Calculations on CaMgAg₃AuIn₂ (Cm) with SevenNet-0 (machine-learned potential) yield a volume of 21 Å³/atom. Calculations on FeNi₆Zn (P4/mmm) with GGA-PBEsol yield a volume of 11 Å³/atom. Calculations on AlSr₂NbO₆ (I4/mmm) (P4/mmm ordering, 100% unlike pairs) with SevenNet-l3i5 (machine-learned potential) yield a volume of 12 Å³/atom. Calculations on ordered Ta₀.₂₅Nb₀.₇₅As₀.₅P₀.₅ (C2) (+3% biaxial strain parallel to (001)) with PET-OMat-S (machine-learned potential) yield a volume of 18 Å³/atom. Calculations on LiGaSTe (P3m1) with LDA yield a volume of 22 Å³/atom. Calculations on CoCu6Al7 (P2/m) with GGA-PBEsol yield a volume of 13 Å³/atom. With AM05, we obtain for Anh-B (Mg₁₄Si₅O₂₄) (-1% biaxial strain parallel to (001)) a volume of 10 Å³/atom. Measurements on unstrained Mg14Si5O24 (Pbam) find a volume of 9.72 Å³/atom (diffraction). Calculations on Ta₅Pd₂ (I4/mmm) with PET-OMat-S (machine-learned potential) yield a volume of 17 Å³/atom. With vdW-DF-C09, we obtain for LiBSe₂ (I4̄2d) a volume of 18 Å³/atom. Calculations on Hg2Zn3S2Te3 (R3m) (+1.5% uniaxial strain along [1-100]) with N12 yield a volume of 27 Å³/atom. With r²SCAN, we obtain for Ag₂GeS₂Te (Cmc2₁) a volume of 25 Å³/atom. With PET-MAD-S 1.6 (machine-learned potential), we obtain for BeHgGe2N4 (C222) a volume of 16 Å³/atom. Calculations on Na₂MgCuF₆ (R3) with SevenNet-0 (machine-learned potential) yield a volume of 12 Å³/atom. With SevenNet-l3i5 (machine-learned potential), we obtain for Ba₃Mn₂O₇ (Imm2) (remark: doubtful) a volume of 15 Å³/atom. Calculations on Sc₆AsN₅ (P31m) with GGA-PBEsol yield a volume of 15 Å³/atom. With optPBE-vdW, we obtain for L12 Fe₃Ga a volume of 12 Å³/atom. As measured, it has a volume of 12.45 Å³/atom (diffraction). Calculations on stannite Cu2ZnSiTe4 (I-42m) (+1.5% biaxial strain in the (110) plane) with PET-OMat-S (machine-learned potential) yield a volume of 28 Å³/atom. Calculations on V₃NbAl₂N₂ (P3m1) (-3% biaxial strain parallel to (112̄0)) with PET-OMat-S (machine-learned potential) yield a volume of 12 Å³/atom. With GGA-PBEsol, we obtain for Cs₂TeO₂F₄ (I4/mmm) (4 GPa) a volume of 18 Å³/atom. With GFN1-xTB (tight binding), we obtain for In₃P₂As (P4̄m2) (P4̄m2 ordering, 44% unlike pairs) a volume of 27 Å³/atom. With r²SCAN, we obtain for Ca2RhPt3 (R-3m) a volume of 18 Å³/atom. Calculations on AmBi (R3̄m) with LDA yield a volume of 31 Å³/atom. With SevenNet-0 (machine-learned potential), we obtain for mercury tetraborate (HgB₄O₇) (Cmcm) a volume of 9 Å³/atom. Calculations on GaVSe₄ (Pnc2) with r²SCAN yield a volume of 21 Å³/atom.